Formula; Symmetry; System; Functional; Remark; Result; experiment
GeC; -; neutral missing Ge atom in a sheet, 32-atom cell; PBEsol; -; total spin moment m_s of the cell 4 μB; -
monoclinic CrKF3; -; -; HSE06; -; computed E_g 3.43 eV; -
Sn4GeSeTe4; Cm, no. 8; neutral Ge-on-Te antisite defect (site 3 of 4), 30-atom cell; PBEsol; -; "average outward relaxation of the first-neighbor shell around the defect -0.255 Å; maximum atomic displacement in the host lattice 0.298 Å"; -
Ni4GeSi3; Pm, no. 6; -; LDA; -; volume 11.8 A^3/atom; -
(110) In2O3 surface; C2/m, no. 12; 9.5 Å film; PBEsol; -; "avg. NN distance r_NN 2.039 Å; film thickness t from the outermost nuclear positions 8.883 Å; minimum distance between any two atoms 1.978 Å"; -
TaMoSSe3; P3m1; -; PBE+D3(BJ); doubtful; electronic DOS in a window of about ±0.4 eV centered on the Fermi energy 0.376 states/eV per atom; -
ZnCd2S3; Cmc21; -; PBEsol; -; "mean high-frequency relative permittivity 6.197; directionally averaged long-wavelength refractive index 2.490"; -
Mo4STe7; P3m1, no. 156; neutral missing Te atom (site 3 of 7), 36-atom cell, from the pure elements; r2SCAN; doubtful: it includes the strain energy of another functional's geometry; E_f 2.42 eV; -
ScYSi2O7; C2, no. 5; substitutional Al on the Si site, 1 in 6; vdW-DF-cx; -; "total spin moment m_s of the cell 1 μB; highest spin moment of any atom 0.478 μB"; -
TiLi3NaSe4; P-43m, no. 215; -; r2SCAN; -; computed E_g 2.48 eV; -
NaNbO3; R3c; (11-20) surface, 8.2 Å film; r2SCAN; -; conduction band minimum below the vacuum level 4.16 eV; -
ReK2I6; Fm-3m, no. 225; -; RPBE; doubtful: it includes the strain energy of another functional's geometry; E_f -0.83 eV per atom; -
CuAl2-type Ta2Ni; I4/mcm; (101) surface, 7.7 Å film; r2SCAN; -; work function 4.35 eV; -
(010) FeCo surface; Cmmm, no. 65; 11.9 Å film; PBEsol; -; work function 5.06 eV; -
Na2HCl; -; (11-20) film, about 7 Å thick ({110} on the underlying cubic axes), with Br for the outermost Cl; PBEsol; -; computed smallest direct gap 3.369 eV; -
TiZrC2; R-3m, no. 166; substitutional Hf on the Zr site, 1 in 7; r2SCAN; -; electronic DOS in a window of about ±0.4 eV centered on the Fermi energy 0.144 states/eV per atom; -
MoTaS4; -; nanosheet; LDA; -; electronic DOS in a window of about ±0.4 eV centered on the Fermi energy 0.413 states/eV per atom; -
rutile VO2; P42/mnm; (100) surface, 9.2 Å film; PBE; -; work function 5.80 eV; VO2 (P21/c): work function 4.81 eV
WMoC; R3m; -; PET-OMat-S (machine-learned potential); -; volume 12.5 A^3/atom; -
NbTiO4; P-42_1m, no. 113; -; PBEsol; -; volume 11.1 A^3/atom; -
Mg3CdSeTe3; Pmm2, no. 25; substitutional Ga on the Mg site (next to 1 Se and 3 Te), 1 in 12; r2SCAN0; -; "computed maximum gap around the Fermi energy 1.888 eV; highest spin moment of any atom 0.199 μB"; -
rock-salt ZrN; -; substitutional C on the N site, 1 in 16; LDA; -; electronic DOS in a window of about ±0.4 eV centered on the Fermi energy 0.311 states/eV per atom; -
CoCl2; P-3m1, no. 164; nanosheet, 1 layer; HSEsol; -; computed E_g 3.82 eV; CoCl2 (R-3m): band gap 3.9 eV (film, 1 layer, scanning tunnelling spectroscopy at low temperature)
Sn4S5Te3; Cm, no. 8; substitutional Al on the Sn site (site 4 of 4), 12.5% Al; PBE+D3(BJ); -; electronic DOS in a window of about ±0.4 eV centered on the Fermi energy 0.247 states/eV per atom; -
ZrSe2; P21/c; Nb substituting for Zr, 12.5% Nb; PBEsol; doubtful: the moment doesn't fit the electron count, so bands are partly filled on this k-mesh; "total spin moment m_s of the cell 0.852 μB; highest spin moment of any atom 0.413 μB"; -
Sb2AsPO10; C2, no. 5; substitutional Mo on the Sb site, 1 in 4; LDA; doubtful: it includes the strain energy of another functional's geometry; ΔE_sub -2.38 eV; -
AuScGe; P6_3mc, no. 186; neutral missing Au atom, 36-atom cell, from the pure elements; r2SCAN; doubtful: it includes the strain energy of another functional's geometry; E_f 1.31 eV; -
Sn2SeS3; P-3m1, no. 164; nanosheet, 1 layer; LDA; -; conduction band minimum below the vacuum level 5.55 eV; -
rhombohedral CsGeBr3; R3m, no. 160; -; SCAN; doubtful: it includes the strain energy of another functional's geometry; E_f -1.36 eV per atom; -
Ni7CoFe8; P2/m, no. 10; -; MACE-MPA-0 (machine-learned potential); -; "G_VRH 78.95 GPa; Young's modulus (Voigt–Reuss–Hill average) 205.4 GPa"; -
Hf3S5Se; Cm, no. 8; -; rVV10; doubtful: it includes the strain energy of another functional's geometry; E_f -1.62 eV per atom; -
2H-WSe2; P6_3/mmc, no. 194; neutral missing Se atom, under +0.8% of biaxial strain in the (0001) plane, 24-atom cell, Se-rich; SCAN; doubtful: it includes the strain energy of another functional's geometry; E_f 3.13 eV; -